Crystal & Symmetry & System & Method & Result & lab value \\
\hline
ZnSb$_2$TiS$_6$ & R3 & - & PBEsol+U & volume 20.8 Å³/atom & - \\
GeSi$_3$ & P3m1 & +2% biaxial strain in the (10-10) plane & SevenNet-0 (machine-learned potential) & energy relative to the unstrained cell 7.833 meV/atom; mean in-plane stress, positive in tension 2.875 GPa & - \\
N-phase sodium niobate & - & +2.4% biaxial strain in the (0001) plane & HSEsol & calculated smallest direct gap 3.943 eV & unstrained NaNbO3 (Pbcm): smallest direct gap = 4.45 eV (295 K, spectroscopic ellipsometry) \\
Ga$_2$AlSbAs$_2$ & Cm & - & PBE0@PBE & calculated smallest direct gap 1.808 eV & - \\
Pb2In2Se5 & P-3m1 & on the lattice of Pb2Bi2Se5 & HSE06 & calculated band gap 0.83 eV & - \\
Sc$_5$YN$_6$ & C2/m & - & r2SCAN & energy of formation -2.12 eV/atom & - \\
TaNb4CN4 & Amm2 & - & PBE & energy of formation -0.99 eV/atom & - \\
LuTiFe11C & Imm2 & - & PBE & net moment 1.51 μB/atom & - \\